## Ni3Cu2Al (P4mm)
DFT-r2SCAN results
theoretical Eg: 0.00 eV

## La2W2O9 (P-1)
DFT-r2SCAN results
static dielectric constant κ: 24.4

## InGaBr4 (P2/c)
DD-r2SCANH with spin-orbit coupling results
DD-r2SCANH minimum direct gap minus fundamental gap: 0.10 eV

## Mg3Nb2O8 (C2/m), (010) facet
DFT-r2SCAN results
γ_surf: 0.88 J m⁻²

## SrGa2Te2Se2 (Cccm), (011) surface
the study of adsorption in HSE06+D4 (starting from r2SCAN+rVV10's structures) results
ΔE_ads of O (HSE06-D4): 1.12 eV
ΔE_ads of S (HSE06-D4): -0.02 eV
difference in adsorption energies ΔE_ads(O) − ΔE_ads(S) from D4-corrected HSE06: 1.143 eV

## aluminium(II) oxide (AlO) (Pnnm)
DFT-r2SCAN results
enthalpy of formation: -2.58 eV per atom

## Pt6AlSn (P4/mmm), (112) facet
RPBE results
energy of hydrogen adsorption with the revised Perdew–Burke–Ernzerhof (RPBE) functional: -0.52 eV
RPBE adsorption energy of OH: 0.10 eV
RPBE ΔΔE_ads (H − OH): -0.61 eV

## CdGaBO4 (I-4)
DFT-r2SCAN results
magnetization M: 0.00 μB/atom

## U2Mo (Fmmm)
DFT-r2SCAN results
crystal density: 16.81 g/cm³
formation energy ΔEcp relative to the most competing phases: 88 meV atom⁻¹
cohesive energy (E_coh): 5.43 eV per atom
Fermi-level density of states: 1.53 per eV per atom

## LaTa2N4 (Pnma)
DFT-r2SCAN results
magnetization M: 0.00 μB/atom

## zircon-type scandium orthovanadate (I41/amd)
DD-RSH-CAM results
theoretical Eg: 5.45 eV
lab value: optical gap = 3.49 eV (77 K, lowest band of the luminescence excitation spectrum)

## CaF2-type cobalt disilicide, B in an interstitial position (B(i))
DFT-r2SCAN results
remark: with one Co atom pushed out of its site
volume change on inserting one B atom: 4.9 Å3

## CaV4O8 (Cm)
r2SCAN+U results
enthalpy of formation: -2.60 eV per atom

## LaRu2AsN (Cmcm)
DFT-r2SCAN results
elongation of the equilibrium morphology: 1.31
Wulff shape flatness: 1.02
area fraction of the dominant facet family in the Wulff shape: 67 %
average surface energy of the equilibrium crystal shape: 1.233 J m⁻²
ΔEf (5 nm particle): -0.591 eV per atom
sphericity of the Wulff shape: 0.91

## BiTa7O19 (P-6c2)
DFT-HSE06 results
theoretical Eg: 4.43 eV

## rock-salt ZrC (Fm-3m), no spin
DFT-r2SCAN results
crystal density: 6.56 g/cm³
cohesive energy (E_coh): 7.65 eV per atom
Fermi-level density of states: 0.129 per eV per atom
lab value: ZrC (Fm-3m): density = 6.7 g/cm³ (ceramic, bulk density); ZrC (NaCl-type, Fm-3m): cohesive energy = 7.86 eV per atom